First-principles data

Na2ScSbS4 (space group P2/m)
functional: r2SCAN
cell volume per atom: 21.5 Å^3/atom

Fr2KYBr6 (space group Fm-3m)
functional: r2SCAN
cell volume per atom: 41.0 Å^3/atom

Ga4Al2P3Sb2As (space group R3)
functional: PBEsol
cell volume per atom: 23.2 Å^3/atom

V2Pt3Zn (space group P4/mmm)
functional: MACE-MPA-0 (machine-learned potential)
cell volume per atom: 14.3 Å^3/atom

Ag5Au3Sn (space group Imm2)
functional: r2SCAN
cell volume per atom: 18.0 Å^3/atom

CsGaBr4 (space group Pnma)
functional: AM05
cell volume per atom: 41.8 Å^3/atom

ordered Si1.5Ge0.5C (space group Cm)
functional: PET-MAD-S 1.6 (machine-learned potential)
cell volume per atom: 13.5 Å^3/atom

BN (space group Fmm2)
functional: LDA
cell volume per atom: 8.6 Å^3/atom
experiment: BN (F-43m): volume 5.91 Å³/atom (diffraction)

Sr3Cu2Ga7 (space group C2/m)
functional: r2SCAN+rVV10
cell volume per atom: 19.8 Å^3/atom

MgSnN2 (space group I-42d)
functional: MACE-MPA-0+D3(BJ) (machine-learned potential)
cell volume per atom: 14.1 Å^3/atom

W3S7O2 (space group Cmmm)
functional: PBEsol
cell volume per atom: 24.5 Å^3/atom

Mg2SiO4 (space group P-3m1)
functional: PBEsol0
cell volume per atom: 10.2 Å^3/atom
experiment: Mg2SiO4 (Pnma): volume 10.37 Å³/atom (295 K, diffraction)

Li4Ba4BiSb3 (space group I4mm)
functional: r2SCAN
cell volume per atom: 31.6 Å^3/atom

Nb4SnC2S (space group P-6m2)
functional: r2SCAN
cell volume per atom: 14.9 Å^3/atom

Tl2HgSe2 (space group Pbam)
functional: r2SCAN
cell volume per atom: 31.4 Å^3/atom

Mn8Ga3Ge (space group Amm2)
functional: SevenNet-l3i5 (machine-learned potential)
cell volume per atom: 13.2 Å^3/atom

KAsF6 (space group C2/m)
functional: r2SCAN+rVV10
cell volume per atom: 14.3 Å^3/atom
experiment: KAsF6 (R-3): volume 14.17 Å³/atom (291 K, diffraction)

TiCu3Al2 (space group P63/mmc)
functional: r2SCAN+rVV10
cell volume per atom: 13.4 Å^3/atom

ordered Sr0.5Ca0.5CuAs (space group P-3m1)
functional: PBEsol
cell volume per atom: 20.4 Å^3/atom

KRbCdSiS4 (space group I222)
functional: HSE06
cell volume per atom: 25.7 Å^3/atom

Ta2CSeTe (space group P3m1)
functional: rev-vdW-DF2
cell volume per atom: 18.4 Å^3/atom

Nb4B2SnS (space group Amm2)
functional: PBEsol
cell volume per atom: 14.9 Å^3/atom

SrCO3 (space group Ama2)
functional: MACE-MPA-0 (machine-learned potential)
cell volume per atom: 14.7 Å^3/atom
experiment: SrCO3 (Pnma): volume 12.76 Å³/atom (diffraction)

Ta5Al (space group P2/m)
functional: PET-OMat-S (machine-learned potential)
cell volume per atom: 17.9 Å^3/atom